* Ba2FePbO6 [Fm-3m]: PBEsol+U (remark: not the ground state) average DOS within approximately ±0.2 eV of the Fermi level 0.156 states/eV per atom, spin polarization near the Fermi level 86.25 %, highest spin moment of any atom 3.715 μ_B
* tetragonal SrZrO3, at 12 GPa: PET-MAD-S 1.6 (machine-learned potential) atomic volume 13.0 Å3/atom [experimental value: SrZrO3 (Pnma) at ambient pressure: volume = 13.79 Å³/atom (diffraction)]
* Ru4NiCu3Al8 [#38], (010) plane strained biaxially by -0.5%: DFT (r2SCAN) atomic volume 12.9 Å3/atom
* cubic BaZrO3: HISS atomic volume 14.6 Å3/atom [experimental value: volume = 14.73 Å³/atom (diffraction)]
* MgMo5Te8 [#216]: hybrid DFT (HSE06) effective mass of electrons 1.35 m0
* ZnMgSe2 [#26]: DFT (r2SCAN) atomic volume 24.5 Å3/atom
* CuCrTe2 [R-3m], at 8 GPa: DFT-PBEsol calculated Eg 0.00 eV
* GaAl2Te3 [#12]: r²SCAN+D3(BJ) effective mass of electrons 0.36 m0
* In2Ga3P5 [#44], +1.6% (100) biaxial strain, out-of-plane dimension fixed: hybrid DFT (HSE06) calculated smallest direct gap 1.612 eV, hole eff. mass (directional harmonic avg.) 0.232 m0, ΔE vs. the undeformed cell 6.776 meV atom⁻¹, mean in-plane stress σ∥ (positive = tensile) 2.927 GPa [experimental value: Ga0.6In0.4P (alloy, F-43m): band gap = 1.85 eV (approximate, 30-35 nm film made by In ion implantation into GaP(111) and annealing)]
* MoCo [#62]: DFT (LDA) average DOS within approximately ±0.2 eV of the Fermi level 1.147 states/eV per atom
* TiCr2VC2 [P63/mmc]: PBEsol+DMFT maximum dynamically screened moment of a d shell in the paramagnetic state 0.505 μ_B, maximum equal-time d-shell moment 2.012 μ_B, quasiparticle mass enhancement 1/Z 1.387
* FeGe2 [I4/mcm], +1.5% uniaxial strain along [001], other dimensions held: DFT-PBEsol reflectivity at 589 nm 49.62 %, n at 589 nm 3.938, optical constant k at λ = 589 nm 2.623, n at 193 nm 1.168, optical constant k at λ = 193 nm 3.070
* C11H7N [P21], +2.25% biaxial strain in the (001) plane, other dimensions held: HSE06+D3(BJ) effective mass of electrons 3.19 m0
* Ta4CdC2As [#187]: DFT (r2SCAN) ρ 12.97 g/cm^3, mean nearest-neighbour distance 2.353 Å, unit cell dimension a 3.251 Å, unit cell dimension c 13.08 Å, average Ta-site bond length (3 nearest neighbors) 2.199 Å
* Mo3S4Se2 [#8], (001) plane strained biaxially by +3%: rev-vdW-DF2 calculated Eg 0.84 eV
* Hf2S3Se [#42], at 12 GPa: DFT (r2SCAN) average DOS within approximately ±0.2 eV of the Fermi level 0.397 states/eV per atom
* Ca2WInO6 [#225]: TM atomic volume 13.2 Å3/atom
* MgNi5Sn [#123]: PET-OMat-S (machine-learned potential) bulk modulus B 130 GPa
* ZrTi7S8 [#187]: DFT (r2SCAN) atomic volume 15.3 Å3/atom
* Ti5Pd2NiSi8 [#6], (001) plane strained biaxially by +2%: PET-OMat-S (machine-learned potential) atomic volume 14.9 Å3/atom
* BeHg3S4 [#215]: vdW-DF2 atomic volume 25.1 Å3/atom
* Y3GaO6 [#36], at 2.5 GPa: DFT-PBEsol effective mass of electrons 0.47 m0
* NaAuO2 [#63], +1% uniaxial strain parallel to [010]: DFT-PBEsol ΔE vs. the undeformed cell 0.412 meV atom⁻¹, applied uniaxial stress (σ > 0 for tension) 0.972 GPa
* MnGe3S2Te2 [#166]: r²SCAN-L net magnetization 0.62 μ_B/atom